First-principles data

Q: What does optB88-vdW give for zinc aluminate spinel (No. 227)?
A: The compression modulus is 197 GPa.
Experiment gives it a bulk modulus of 211 GPa (polycrystal).

Task: estimate the r²SCAN+D3 result for Ti2GeC MAX phase (P63/mmc).
Answer: compression modulus 173 GPa
As measured, it has a bulk modulus of 211 GPa (MAX phase).

Task: estimate the BEEF-vdW result for δ-CsPbI3 (Pnma).
Answer: lattice parameter a 10.969 Å, b 4.958 Å and cell length c 18.447 Å
When CsPbI3 (Pnma) is measured, a = 10.455, b = 4.801, c = 17.773 Å (powder X-ray diffraction, on the paper's own axes).

Q: What does AM05 give for Heusler Mn2VGa (Fm-3m)?
A: The spin contribution to the Mn magnetic moment is 1.25 μ_B and the spin contribution to the V magnetic moment is 0.58 μ_B.
In the lab, it shows an ordered moment of -1.28 μB (for Mn, 295 K, neutron diffraction at room temperature) and an ordered moment of 0.7 μB (for V, with roughly 8% anti-site disorder, at 6 K, by neutron diffraction).

Task: estimate the rVV10 result for higher manganese silicide Mn15Si26.
Answer: net magnetic moment μ 0.01 μ_B/atom

Q: What does DFT-r2SCAN give for ordered Mg0.75Cd0.25 (No. 194)?
A: The transverse speed of sound is 2.66 km s⁻¹.

Q: What does G0W0 from r²SCAN give for zinc blende beryllium sulphide (No. 216) (geometry optimized with r2SCAN)?
A: The calculated band gap is 4.93 eV.
Experimentally, it has a band gap of 5.5 eV.

Q: What does LC-ωPBE give for Tl3TaS4 (I-43m) (on the r2SCAN+rVV10 structure)?
A: The calculated minimum direct energy gap is 7.68 eV.
Experiment gives Tl3TaS4 (I-43m) a band gap of 2.7 eV (optical absorption edge).

Task: estimate the vdW-DF2 result for Cs2AgF4 (No. 64).
Answer: net magnetic moment μ 0.14 μ_B/atom
In experiments on Cs2AgF4 (Cmce), the saturation moment per atom is 0.1143 μB (K2NiF4-type layered perovskite, powder, 5 K, field-magnetization scan).

Q: What does MACE-MPA-0 (a learned potential that was trained on PBE), at its own relaxed structure and not DFT's give for C15 HfCo2 (No. 227)?
A: The average volume per atom is 13.6 Å³ per atom.
As measured, HfCo2 (Fd-3m) has a volume of 13.68 Å³/atom (diffraction).

Q: What does DFT-r2SCAN give for BaHgSe2 (No. 26)?
A: The heat of formation is -1.34 eV/atom.

Q: What does r²SCAN, Reuss's bound at 300 K give for holmium orthophosphate (HoPO4) (No. 141)?
A: The compression modulus is 148 GPa.
When it is measured, the bulk modulus is 152 GPa (zircon, single crystal, 300 K, high-pressure single-crystal XRD).